| crystal | space group | case | functional | remark | result | measured |
|---|---|---|---|---|---|---|
| Sc3SiN | P4/mbm | - | r2SCAN | - | elongation of the Wulff shape 1.04; particle flatness (Wulff model) 1; area fraction of the dominant facet family in the Wulff shape 31 %; ⟨γ⟩_Wulff 1.43 J/m²; formation energy of a 5 nm nanoparticle -1.061 eV atom⁻¹; sphericity (Wulff construction) 0.94 | - |
| orthorhombic La3GaSe6 | Cmc21 | - | r2SCAN | - | mass per unit volume 5.37 g cm⁻³; energy above the lowest-energy combination of other phases 2 meV/atom; atomisation energy per atom 4.92 eV atom⁻¹ | - |
| orthorhombic CdInSbTe | Pmm2 | - | G0W0 with spin-orbit coupling | - | theoretical band-gap energy 0.50 eV | - |
| rhombohedral CdAl4P4Se | R3m | - | r2SCAN | - | formation energy from the elements -0.72 eV atom⁻¹ | - |
| orthorhombic Bi3GaS6 | Cmc21 | - | r2SCAN | - | B0 51 GPa | - |
| h-BN | P63/mmc | - | r2SCAN+D4 | - | atomic volume 8.9 Å3/atom | volume 9.04 Å³/atom (diffraction) |
| Ba2Si5N8 | Pmn21 | - | r2SCAN | - | formation energy from the elements -1.37 eV atom⁻¹ | - |
| HoIrSn | P-62m | - | r2SCAN | 4f moments left out | magnetic moment 0.00 Bohr magnetons per atom | - |
| tetragonal Y2Zr3Si4 | P41212 | (110) face | r2SCAN+rVV10 | - | WF 3.92 eV | - |
| tetragonal CaLa2S2F4 | I4/mmm | - | r2SCAN | - | formation energy from the elements -3.72 eV atom⁻¹ | - |
| kesterite Ag2ZnSiSe4 | - | - | HSE06 with spin-orbit coupling where it matters, averaged at 300 K, over all directions | - | direction-averaged hole mass from HSE06 0.96 m_e | - |
| Ta5N6 | P63/mcm | compare: mixture | BEEF-vdW | - | DFT formation energy E_form (BEEF-vdW) -1.036 eV atom⁻¹; σ(ΔEf) over the BEEF-vdW ensemble 0.210 eV atom⁻¹; spread in the energy relative to the mixture of competing phases 38 meV/atom; ensemble probability of stability against decomposition into its competing phases 40 % | - |
| hexagonal BaPb3O4 | P-62c | - | r2SCAN | - | atomic volume 21.0 Å3/atom | - |
| orthorhombic WAl6 | Cmcm | - | r2SCAN+rVV10 | - | magnetic moment 0.00 Bohr magnetons per atom | - |
| orthorhombic calcium tellurite (CaTeO3) | Pmmn | (001) face | HSE06, as a correction to r2SCAN+rVV10 | the crystal distorts in a learned potential | HSE06 ionization potential of the most stable surface 5.41 eV; depth of the HSE06 conduction band minimum below the vacuum level 1.29 eV | - |
| cubic aluminum nitride (AlN) | F-43m | (110) face | band alignment in G0W0 (on r2SCAN's bands) | - | IP (G0W0, most stable surface) 7.68 eV; G0W0 electron affinity 2.33 eV | AlN (P63mc): ionisation energy 9.5 eV (air-exposed epitaxial film, unchanged after sputter and anneal, synchrotron ARUPS); AlN (phase not stated): electron affinity 1.9 eV (clean surface, approximate) |
| hexagonal CaNi4Zn | P-6m2 | - | r2SCAN+rVV10 | - | magnetic moment 0.19 Bohr magnetons per atom | - |
| monoclinic Hf2Ta2C3 | C2/m | (001) face | r2SCAN | - | WF 3.89 eV | - |
| trigonal Sn2Sb2Te5 | P-3m1 | - | vdW-DF-cx | - | magnetic moment 0.00 Bohr magnetons per atom | - |
| orthorhombic Pr2CuGe3 | Fmmm | - | r2SCAN+rVV10 | - | shear modulus μ 65 GPa; Young's modulus 157 GPa | - |
| cubic Cs16Ag8LaSc7Br48 | Fm-3m | - | HSEsol | - | atomic volume 32.9 Å3/atom | - |
| monoclinic Fe4Ti2O9 | C2/c | - | r2SCAN+U | - | maximum on-site magnetic moment 3.81 Bohr magnetons; μ_0M_s 0.00 T; FM stabilisation energy against the most favourable competing order -131 meV per magnetic atom | - |
| V5O12 | P21/c | element: V | PBEsol+U+V (U and V by linear response) | - | PBEsol+U+V max. site moment 0.76 Bohr magnetons | - |
| AlB2-type zirconium diboride | - | Be in an interstitial position (Be_i) | r2SCAN | - | binding energy of a single interstitial Be atom -5.73 eV; volume occupied by a single inserted Be atom 10.5 Å^3; Be-induced change in net cell magnetic moment (one atom added) 0.00 Bohr magnetons | - |